Simulation summary

cubic BAs [F-43m], +1.5% biaxial strain in the (001) plane
functional: GW (G0W0 from PBE)
computed Eg: 1.39 eV
experimental value: unstrained BAs (cubic (zinc blende), F-43m): band gap = 1.82 eV (single crystal, 300 K, UV-visible absorption)

LiMg [P-6m2], using the LiPt cell parameters
functional: r²SCAN
computed Eg: 0.00 eV

rock-salt PbTe [Fm-3m]
functional: PBE0
computed Eg: 1.59 eV
experimental value: band gap = 0.31 eV (rock salt, 300 K)

CaCd [Pm-3m], on the lattice of SrCd
functional: r²SCAN
computed Eg: 0.00 eV

BiH3 [Pm-3m]
functional: HSE
computed Eg: 0.00 eV

PtS [P42/mmc]
functional: HSE06@PBE
computed Eg: 1.58 eV
experimental value: optical gap = 0.8 eV (300 K, direct)

CaNi2P2 [I4/mmm]
functional: GGA-PBEsol
computed Eg: 0.00 eV

Ti3Sb [Pm-3n]
functional: LDA
computed Eg: 0.00 eV
experimental value: band gap = 0 eV (a metal, no gap)

VAl2 [P6/mmm]
functional: GGA-PBE
computed Eg: 0.00 eV

rock-salt KBr [Fm-3m]
functional: PBE+D3
computed Eg: 4.57 eV
experimental value: band gap = 7.6 eV

wurtzite BN, (11-20) in-plane biaxial strain of -1.6%
functional: mBJ
computed Eg: 6.61 eV
experimental value: unstrained BN (P63/mmc): optical gap = 5.96 eV (luminescence excitation)

delafossite AgInO2 [R-3m], +1% biaxial strain in the (0001) plane
functional: GGA-PBEsol
computed Eg: 0.29 eV
experimental value: unstrained AgInO2 (α, delafossite, R-3m): band gap = 1.9 eV

cristobalite-type BPO4 [I-4], +1.5% biaxial strain in the (001) plane
functional: optB86b-vdW
computed Eg: 7.47 eV

sinoite (Si2N2O)
functional: GW (G0W0 from PBE)
computed Eg: 7.08 eV

vacancy-ordered double perovskite Cs2TeBr6
functional: r²SCAN
computed Eg: 2.25 eV
experimental value: optical gap = 2.68 eV (powder, UV-visible absorption)

HfSiC2 [P-4m2], (001) in-plane biaxial strain of -2%
functional: GGA-PBEsol
computed Eg: 0.00 eV

GaAlSb2 [P-4m2]
functional: GGA-PBEsol
computed Eg: 0.40 eV

rock-salt BaTe [Fm-3m], under uniaxial strain of +1.5% in the [001] direction
functional: GW (G0W0 from PBE)
computed Eg: 2.49 eV

rock-salt RbBr [Fm-3m], at 1.5 GPa
functional: rSCAN
computed Eg: 5.06 eV
experimental value: RbBr (rocksalt, Fm-3m) at ambient pressure: band gap = 7.4 eV

hexagonal GaN, under uniaxial strain of -2% in the [0001] direction
functional: r2SCANh
computed Eg: 3.14 eV
experimental value: unstrained GaN (wurtzite, P63mc): band gap = 3.44 eV (300 K)

AlBAs2 [R3m]
functional: PBE+D3
computed Eg: 0.52 eV

cubic perovskite CsHgF3 [Pm-3m]
functional: GGA-PBEsol
computed Eg: 0.40 eV

MgZn2Se3 [I-4m2], using the MgZn2S3 cell parameters
functional: GGA-PBEsol
computed Eg: 2.19 eV

AlBN2 [Pm]
functional: HSE06@PBE
computed Eg: 2.77 eV

alpha-GeTe [R3m], P = 3 GPa
functional: B3LYP
remark: doubtful: the step to a band edge, which was taken from another method's bands, may not hold here
computed Eg: 0.87 eV
experimental value: GeTe (R3m) at ambient pressure: optical gap = 0.8 eV (crystalline, approximate absorption edge, probably Burstein-shifted above the true gap)

zinc-blende ZnS [F-43m]
functional: GGA-PBE
computed Eg: 2.01 eV
experimental value: band gap = 3.68 eV (cubic, 298 K)

Rb4ClF3 [Pm-3m]
functional: HSE06@PBE
computed Eg: 6.77 eV

Ga3P2N [I-4m2]
functional: LDA
computed Eg: 0.23 eV

Ti4V2CN [P-3m1], using the Ti4Al2CN cell parameters
functional: LDA
computed Eg: 0.00 eV

antifluorite Mg2Si
functional: GW (G0W0 from PBE)
computed Eg: 0.54 eV
experimental value: band gap = 0.78 eV (antifluorite, indirect, extrapolated to 0 K, electrical measurements)

hexagonal diamond Si [P63/mmc]
functional: RPBE
computed Eg: 0.55 eV
experimental value: band gap = 1.2 eV (4-layer polytype, optical transmission)

LaCd [R-3m]
functional: WC
computed Eg: 0.00 eV